1. anticotunnite lithium sulfide(010) surface, film thickness 7.5 Å: HISS CBM depth below vacuum 1.39 eV
2. Ag₂Pd₅(001) surface in C2/c, film thickness 3.6 Å: r²SCAN+SOC (remark: doubtful: it includes the strain energy of another functional's geometry) surface formation energy 1.59 J/m2
3. Al₆Cu₂CoRh(112̄0) surface in P3m1, film thickness 8.1 Å: vdW-DF (remark: doubtful) average DOS within approximately ±0.2 eV of the Fermi level 0.460 states/eV per atom
4. Ni₂CoRu₃(010) surface in Cm, film thickness 6.5 Å: r2SCAN (remark: doubtful) theoretical band gap 0.00 eV
5. D022 tantalum trialuminide, aluminum-site lead (site 1 of 2), on 1 of 27 sublattice sites: r2SCAN average DOS within approximately ±0.4 eV of the Fermi level 0.188 states/eV per atom
6. GaInS₃ in P6₁, sulfur-site phosphorus (site 2 of 3), on 1 of 18 sublattice sites: r²SCAN+D4 (remark: doubtful) theoretical maximum bandgap in the neighbourhood of the Fermi energy 1.111 eV; vs experimental value: undoped GaInS3 (P61): band gap = 2.73 eV (imaging spectroscopic ellipsometry)
7. Cu₃Si (tricopper silicide) in Pm3̄m: r²SCAN+rVV10 average DOS within approximately ±0.2 eV of the Fermi level 0.265 states/eV per atom, Fermi-surface average of vF 10.41 10⁵ m/s
8. GaIr₂YCa in Imm2: BEEF-vdW (remark: doubtful: it includes the strain energy of another functional's geometry) E_form -0.71 eV/atom
9. chalcopyrite silver aluminium sulfide: PET-OMat-S (machine-learned potential) C44 24.95 GPa, ν_VRH 0.359, longitudinal sound speed in the polycrystalline material 4.854 km s⁻¹, vt (polycrystal) 2.279 km s⁻¹, θD from elastic constants 274.1 K
10. Zn₃Cd₃SSe₅ in P1, neutral vacant selenium site (site 2 of 5), pure-element reservoirs, 24-atom supercell: PET-MAD-S 1.6 (machine-learned potential) E_f 3.24 eV
11. Mo3SnS6Se2 in P3m1, neutral Se-on-Mo antisite (site 1 of 3), 36-atom cell: r²SCAN+rVV10 average DOS within approximately ±0.4 eV of the Fermi level 0.112 states/eV per atom
12. Hf3Zr3RuS in P1: r2SCAN E_form -0.48 eV/atom
13. In₅AgLa₆, (010) film, parent-cubic {110} orientation, thickness of about 8 Å, with replacement of the outermost indium by tin: PBEsol average DOS within approximately ±0.2 eV of the Fermi level 1.275 states/eV per atom
14. Al₁₂NiRu in Amm2, neutral vacant aluminum site (next to 10 Al and 1 Ni), pure-element reservoirs, 42-atom supercell: optB88-vdW (remark: doubtful: it includes the strain energy of another functional's geometry) E_f -0.86 eV
15. MoTaO₄ in I4₁md: HSE06 (remark: doubtful: it includes the strain energy of another functional's geometry) E_form -2.33 eV/atom
16. AgPt₂Mg₄ in R3̄m: TM (remark: doubtful: it includes the strain energy of another functional's geometry) E_form -0.48 eV/atom
17. MoNb₂ZrN₄(112̄0) surface in P3m1, film thickness 6.0 Å: HSE06 electron work function 3.77 eV
18. ZnAu₂Mn in Fm3̄m: r2SCAN theoretical band gap 0.00 eV
19. Sr3Fe3Si2SbO14 in P321: BEEF-vdW (remark: not the ground state) theoretical maximum bandgap in the neighbourhood of the Fermi energy 0.811 eV, theoretical energy gap between occupied and unoccupied states 0.811 eV
20. CuKH₂(110) surface in C2/m, film thickness 16.6 Å: HISS CBM depth below vacuum 1.12 eV
21. SnWS3Se in C2/m: vdW-DF average DOS within approximately ±0.4 eV of the Fermi level 0.420 states/eV per atom
22. Ni₃CoB₄ in Cm: r2SCAN mean atomic volume 7.8 Å^3/atom
23. MgTe2 in Pnnm, (010) surface, 7.0 Å film: LDA E_vac − E_VBM 5.00 eV
24. Ga₂ZnMgBa(100) surface in I4̄m2, film thickness 4.5 Å: PET-MAD-S 1.6 (machine-learned potential) surface formation energy 0.76 J/m2
25. SnPb₂SSe₂ in Cm: HSE06 mean atomic volume 27.8 Å^3/atom
26. SnPd₇Ge₂(100) surface in I4/mmm, film thickness 8.0 Å: PBEsol average DOS within approximately ±0.2 eV of the Fermi level 0.446 states/eV per atom
27. Pb₂SrF₆(001) surface in Immm, film thickness 12.4 Å: r2SCAN E_vac − E_VBM 6.49 eV
28. Na2CdSTe in P3m1, Hg substituting for Cd, 1 in 9: r2SCAN lattice parameter along the a axis 4.592 Å, lattice parameter c 7.222 Å, average distance from the impurity site to its closest neighbour 2.566 Å, per-atom volume change ΔV/V0 0.047 %
29. face-centered cubic zirconium(110) surface, film thickness 11.0 Å: HSE06 electron work function 3.12 eV; vs experimental value: Zr (P63/mmc): work function = 3.93 eV (photoelectric)
30. CuCd₂MgO₄ in Cmmm: SevenNet-0 (machine-learned potential) G_VRH 45.10 GPa, Hill Young's modulus EH 121.7 GPa, highest zone-center phonon frequency of the computed cell 495.0 cm-1, ν_VRH 0.349, longitudinal sound speed in the polycrystalline material 5.523 km s⁻¹, vt (polycrystal) 2.658 km s⁻¹
31. Zr4IrGa in P4/mcc: optB86b-vdW average DOS within approximately ±0.4 eV of the Fermi level 1.218 states/eV per atom
32. TiZr₂HfSi₈ in Amm2, neutral vacant zirconium site, simulation box of 36 atoms: HSE06 average DOS within approximately ±0.4 eV of the Fermi level 0.195 states/eV per atom